{"compound": "cubic ZnCr2O4", "space_group": "Fd-3m", "method": "PBE+U", "bulk modulus [GPa]": 174, "measured": "bulk modulus = 183.1 GPa (spinel)"}
{"compound": "tephroite (Mn2SiO4)", "method": "DFT (LDA)", "lattice constant a [Å]": 10.247, "lattice constant b [Å]": 6.122, "lattice constant c [Å]": 4.826, "measured": "a = 10.601 Å (polycrystal, X-ray diffraction, on the paper's own axes)"}